First-principles data

In experiments on LaH2 (Fm-3m), the volume is 15.09 Å³/atom (diffraction). Within DFT (LDA), fluorite-type LaH2 (Fm-3m) is found to have a volume of 14.3 Å³/atom.
monoclinic LaYNb2O8 (P2) ((100) plane strained biaxially by +0.75%) was studied in HSE06@PBE, where its calculated band gap equals 5.37 eV.